formula; symmetry; case; theory; result; observed
BiCuSeO; P4/nmm; pressurized to 10 GPa; PET-OMat-S (machine-learned potential); lowest optical phonon frequency at Γ (imaginary shown as negative) 66.57 1/cm; -
Ge2Sb2S5; Cm; +1% (001) biaxial strain; GGA-PBEsol; mean atomic volume 23 A^3/atom; -
La2Mn2O3Se2; I4/mmm; ferromagnetic configuration; GGA-PBE; magnetic moment 1.1 μB per atom; -
CsScFeF6; Imma; -; r²SCAN; largest local magnetic moment (spin contribution) 3.700 Bohr magnetons; -
Mo3SiO4; Imm2; -; GGA-PBEsol; mean atomic volume 11 A^3/atom; -
ZrSi3O8; Pm; -; GGA-PBE; formation enthalpy -2.8 eV per atom; -
ordered MoS1.25Se0.75; P3m1; +2.4% (0001) biaxial strain; PBE+D3(BJ); "ΔE vs. the undeformed cell 15.60 meV per atom; mean biaxial stress (tension positive) 5.685 GPa"; -
Li8PbO6; R-3; -; GGA-PBEsol; "cell length a 5.535 Å; c 15.64 Å; mass density 4.305 g cm⁻³; mean nearest-neighbor separation 1.930 Å; min. Li–1NN distance 1.876 Å; longest Li bond length in the first coordination shell 2.122 Å"; a = 5.543, c = 15.63 Å (diffraction)